When AuScGe (space group P63mc) is calculated with TPSS (remark: doubtful), the DOS within ~0.2 eV of EF is 0.201 states/eV per atom.
We ran DFT (PBE) on tetragonal LaC2 (space group I4/mmm) (-0.8% uniaxial strain along [001]) and found that its DOS within ~0.2 eV of EF is 0.344 states/eV per atom, its average Fermi velocity is 7.174 10⁵ m/s, its strain-induced change in total energy is 1.156 meV per atom and its stress along the uniaxial loading direction (positive for tension) is -2.823 GPa.
When TaVN2 (space group Pmm2) is calculated with DFT (PBE) (remark: doubtful), the DOS within ~0.2 eV of EF is 0.093 states/eV per atom.
When TiBi2AlO6 (space group R3) (+1.5% shear strain between [11-20] and [0001]) is calculated with DFT (PBEsol), the DOS within ~0.2 eV of EF is 0.333 states/eV per atom, the strain-induced change in total energy is 0.574 meV per atom and the shear component of the stress tensor is 1.057 GPa.
When Pb5C4Ge (space group P3m1) is calculated with DFT (LDA), the DOS within ~0.2 eV of EF is 0.220 states/eV per atom.
When PbCdMg2 (space group Pmm2) ((100) plane strained biaxially by -2%) is calculated with DFT (PBE) (remark: doubtful: the k-mesh, or the interpolation on it, may be too coarse), the DOS within ~0.2 eV of EF is 0.370 states/eV per atom and the average Fermi velocity is 9.547 10⁵ m/s.
When TiS2 (space group P-3m1) ((0001) plane strained biaxially by +3%) is calculated with DFT (LDA) (remark: doubtful), the DOS within ~0.2 eV of EF is 0.175 states/eV per atom.
We ran TPSS on Cu2AgGe (space group Pm) and found that its DOS within ~0.2 eV of EF is 0.271 states/eV per atom.
We ran revPBE on ordered Zr0.5Hf0.5Si (space group Pmmm) (lattice parameters set to ZrTiSi2 values) and found that its DOS within ~0.2 eV of EF is 0.401 states/eV per atom and its average Fermi velocity is 5.457 10⁵ m/s.
We ran DFT (PBE) on ordered NiGe0.5Si0.5 (space group Pmc21) ((001) plane strained biaxially by -2.4%) and found that its DOS within ~0.2 eV of EF is 0.265 states/eV per atom.
When ordered Sn0.75Si0.25 (space group P3m1) (ε_[0001] = -1.5%, uniaxial) is calculated with DFT (PBEsol), the DOS within ~0.2 eV of EF is 0.092 states/eV per atom, the strain-induced change in total energy is 2.143 meV per atom and the stress along the uniaxial loading direction (positive for tension) is -1.507 GPa.
When Cd2Cu2N (space group P4/mmm) is calculated with DFT (PBE), the DOS within ~0.2 eV of EF is 0.367 states/eV per atom.
We ran PBE+D3(BJ) on BiI (space group Pm-3m) (remark: doubtful) and found that its DOS within ~0.2 eV of EF is 0.781 states/eV per atom.
When Cu5Pd (space group C2/m) ((010) plane strained biaxially by +1.6%) is calculated with DFT (PBEsol), the DOS within ~0.2 eV of EF is 0.333 states/eV per atom.
When Mn2La2O3Se2 (space group I4/mmm) (ferromagnetic configuration) is calculated with DFT (PBEsol), the DOS within ~0.2 eV of EF is 0.257 states/eV per atom, the spin polarization around the Fermi energy is 35.85 % and the largest on-site spin moment is 3.783 μ_B. In experiments on Mn2La2O3Se2 (I4/mmm), the ordered moment is 4.147 μB (for Mn, 6 K, neutron powder diffraction).
We ran DFT (PBEsol) on Mo (space group P63/mmc) and found that its DOS within ~0.2 eV of EF is 1.278 states/eV per atom.
We ran SCAN on alpha-WB (space group I41/amd) (+1.6% biaxial strain in the (001) plane, other dimensions held) and found that its DOS within ~0.2 eV of EF is 0.290 states/eV per atom.
We ran DFT (PBE) on PbFe2SrO6 (space group P4/mmm) and found that its DOS within ~0.2 eV of EF is 0.210 states/eV per atom, its spin polarization around the Fermi energy is -18.50 % and its largest on-site spin moment is 2.821 μ_B.
We ran PW91 on Sr2Ag2CTe (space group P-6m2) (remark: doubtful) and found that its DOS within ~0.2 eV of EF is 0.039 states/eV per atom.
When PbLa3 (space group Pm-3m) is calculated with DFT (PBEsol), the DOS within ~0.2 eV of EF is 1.310 states/eV per atom, the GH is 24.84 GPa, the Hill-averaged Young's modulus is 63.16 GPa, the single-crystal elastic constant C11 is 68.50 GPa, the single-crystal elastic constant C12 is 34.86 GPa and the single-crystal elastic constant C44 is 32.26 GPa.
When Ti2CSn MAX phase (space group P63/mmc) is calculated with DFT (PBEsol), the DOS within ~0.2 eV of EF is 0.482 states/eV per atom.
When Ge2SiC (space group P3m1) (at 0.5 GPa) is calculated with GFN1-xTB (tight binding), the DOS within ~0.2 eV of EF is 0.451 states/eV per atom and the average Fermi velocity is 5.262 10⁵ m/s.
When ZnGeTe2 (space group P4/mmm) is calculated with DFT (r2SCAN), the DOS within ~0.2 eV of EF is 0.207 states/eV per atom and the average Fermi velocity is 6.280 10⁵ m/s.
We ran DFT (PBEsol) on PbSi2C2Sn (space group Imm2) and found that its DOS within ~0.2 eV of EF is 0.192 states/eV per atom.